Computed values

## tetragonal CdSiN$_{2}$ (space group I$\bar{4}$2d, No. 122), pressure: 15 GPa
BEEF-vdW results
theoretical smallest direct gap: 2.676 eV

## PbSn2Te2Se (space group C2)
HISS+SOC results
theoretical smallest direct gap: 0.369 eV

## monoclinic Rb$_{2}$CsKAg$_{4}$Se$_{4}$ (space group C2/m, No. 12)
DFT-HSE06 results
theoretical smallest direct gap: 1.048 eV

## rhombohedral AlGeP (space group R3m, No. 160), at the lattice parameters of AlSiP
DFT-HSE06 results
theoretical smallest direct gap: 1.997 eV

## rhombohedral silver magnesium mercury fluoride (Ag$_{2}$MgHgF$_{6}$) (space group R$\bar{3}$, No. 148)
DFT-PBEsol results
theoretical smallest direct gap: 0.904 eV

## tetragonal B$_{2}$NP (space group P$\bar{4}$m2, No. 115), +1.6% equibiaxial strain in (001)
HSE06@PBE results
theoretical smallest direct gap: 1.298 eV

## ScBi2SbS6 (space group P1), -2.4% uniaxial strain along [001]
DFT-HSE06 results
theoretical smallest direct gap: 2.459 eV

## monoclinic CdZn$_{3}$Se$_{2}$STe (space group Cm, No. 8)
SCAN results
theoretical smallest direct gap: 1.188 eV

## tetragonal lithium magnesium cadmium phosphide (Li$_{2}$MgCdP$_{2}$) (space group P$\bar{4}$m2, No. 115)
DFT-HSE06 results
theoretical smallest direct gap: 2.261 eV

## monoclinic mercury thallium lead bromide (HgTl$_{2}$PbBr$_{4}$) (space group C2/m, No. 12), -1.5% equibiaxial strain in (010)
DFT-HSE06 results
theoretical smallest direct gap: 2.899 eV

## rhombohedral MgZn$_{3}$S$_{2}$Se$_{2}$ (space group R$\bar{3}$m, No. 166), at the lattice parameters of MgCd$_{3}$S$_{2}$Se$_{2}$
DFT-r2SCAN results
remark: doubtful: the gap is so narrow that the bands may be crossed or inverted
theoretical smallest direct gap: 0.353 eV

## tetragonal SrCuSeF (space group P4/nmm, No. 129)
AM05 results
theoretical smallest direct gap: 1.434 eV
experiment: SrCuSeF (P4/nmm): band gap = 2.8 eV (film, UV-vis-NIR optical transmission)

## orthorhombic YCuSSe (space group Cmm2, No. 35)
DFT-PBEsol results
theoretical smallest direct gap: 0.961 eV

## tetragonal magnesium cadmium zinc oxide (Mg$_{2}$CdZnO$_{4}$) (space group I$\bar{4}$2m, No. 121)
TASK results
theoretical smallest direct gap: 2.916 eV

## Cd5Hg3S8 (space group P3m1)
DFT-r2SCAN results
theoretical smallest direct gap: 0.659 eV

## orthorhombic cesium copper selenide (CsCuSe) (space group Cmcm, No. 63), uniaxial ε_[100] = +2.4%, ε$_{⊥}$ = 0
DFT-HSE06 results
theoretical smallest direct gap: 2.713 eV
energy relative to the unstrained cell: 1.287 meV/atom
uniaxial stress, positive in tension: 0.448 GPa

## trigonal B$_{3}$As$_{2}$Sb (space group P3m1, No. 156), -1.5% equibiaxial strain in (10$\bar{1}$0)
evGW0@r2SCAN results
theoretical smallest direct gap: 2.338 eV

## CdSnCl6 (space group R-3)
B1WC results
theoretical smallest direct gap: 3.322 eV

## Sr3SSe2 (space group P-3m1)
DFT-r2SCAN results
theoretical smallest direct gap: 3.215 eV

## rhombohedral gold silver chloride (AuAgCl$_{6}$) (space group R$\bar{3}$, No. 148), -1.5% equibiaxial strain in (0001)
DD-PBE0 results
remark: doubtful: the step to a band edge, which was taken from another method's bands, may not hold here
theoretical smallest direct gap: 1.318 eV

## MgZnO2 (space group Cmmm), -0.5% biaxial strain in the (001) plane
SCAN results
theoretical smallest direct gap: 2.518 eV
experiment: MgZnO2 (alloy, P63mc): band gap = 4.5 eV (film)

## monoclinic Sc$_{3}$BiSeTe$_{5}$ (space group Cm, No. 8), -1% equibiaxial strain in (100)
M05-2X results
theoretical smallest direct gap: 3.622 eV

## Pb2SeTe (space group Pmm2)
DFT-HSE06 results
theoretical smallest direct gap: 0.868 eV
experiment: PbSe0.5Te0.5 (alloy, Fm-3m): band gap = 0.3 eV (300 K, optical gap)

## tetragonal ZrGeO$_{4}$ (zirconium germanate) (space group I4$_{1}$/amd, No. 141), +0.5% equibiaxial strain in (001)
optB88-vdW results
theoretical smallest direct gap: 3.764 eV

## 3R-molybdenum diselenide, uniaxial ε_[1$\bar{1}$00] = +1.5%, ε$_{⊥}$ = 0
DD-RSH-CAM results
theoretical smallest direct gap: 1.926 eV
experiment: unstrained MoSe2 (P63/mmc): smallest direct gap = 1.54 eV (spectroscopic ellipsometry)

## AlB4N5 (space group I-4), +4.5% biaxial strain in the (001) plane, other dimensions held
DFT-r2SCAN results
theoretical smallest direct gap: 5.475 eV

## tetragonal strontium calcium zinc chloride (SrCaZn$_{2}$Cl$_{8}$) (space group I$\bar{4}$, No. 82)
DFT-HSE06 results
theoretical smallest direct gap: 5.941 eV

## orthorhombic SiSSe (space group Cmmm, No. 65), pressure: 8 GPa
r2SCANh results
theoretical smallest direct gap: 2.208 eV

## tetragonal potassium gallium selenide (KGaSe$_{2}$) (space group I4/mcm, No. 140), at the lattice parameters of KGaPo$_{2}$
HISS results
theoretical smallest direct gap: 2.606 eV

## trigonal AlGeO$_{3}$ (space group P$\bar{3}$1m, No. 162), pressure: 10 GPa
DFT-PBEsol results
theoretical smallest direct gap: 3.940 eV

## tetragonal ZnGa$_{2}$SiN$_{4}$ (space group I$\bar{4}$2m, No. 121)
r2SCAN-L results
theoretical smallest direct gap: 2.667 eV

## Pb6HgSe7 (space group I4/mmm)
DFT-HSE06 results
theoretical smallest direct gap: 0.905 eV